{"compound": "theta-dinickel silicide", "space_group": "P63/mmc", "method": "GFN1-xTB (tight binding)", "average volume per atom [A^3/atom]": 12.7, "measured": "volume = 10.51 Å³/atom (diffraction)"}
{"compound": "RuCo", "space_group": "Cm", "system": "uniaxially strained by -1.5% along [001]", "method": "PET-OMat-S (machine-learned potential)", "average volume per atom [A^3/atom]": 12.2}
{"compound": "GdAgMnO4", "space_group": "P4/nmm", "method": "PBE+U", "average volume per atom [A^3/atom]": 12.7}
{"compound": "In", "space_group": "Im-3m", "method": "DFT-LDA", "average volume per atom [A^3/atom]": 25.1, "measured": "In (I4/mmm): volume = 25.49 Å³/atom (diffraction)"}
{"compound": "Sn7Si5", "space_group": "P3m1", "method": "GFN1-xTB (tight binding)", "average volume per atom [A^3/atom]": 28.2}
{"compound": "Pb5SSeTe3", "space_group": "I4mm", "system": "uniaxially strained by -0.8% along [001]", "method": "GFN1-xTB (tight binding)", "average volume per atom [A^3/atom]": 27.9}
{"compound": "ScNbO4", "space_group": "P-4m2", "method": "PET-OMat-S (machine-learned potential)", "average volume per atom [A^3/atom]": 11.0}
{"compound": "ordered Ga0.5Al0.5P", "space_group": "Pmc21", "method": "DFT (PBE)", "average volume per atom [A^3/atom]": 20.9}
{"compound": "Pb2CGe", "space_group": "P3m1", "method": "DFT (PBEsol)", "average volume per atom [A^3/atom]": 24.4}
{"compound": "SrGaGeH", "space_group": "P3m1", "system": "(10-10) biaxial strain, ε = -2%", "method": "PET-OMat-S+D3(BJ) (machine-learned potential)", "average volume per atom [A^3/atom]": 18.1}
{"compound": "ScBN2", "space_group": "P-6m2", "method": "DFT-LDA", "average volume per atom [A^3/atom]": 10.4}
{"compound": "TiGa3N4", "space_group": "Pm-3m", "method": "SevenNet-l3i5 (machine-learned potential)", "average volume per atom [A^3/atom]": 9.9}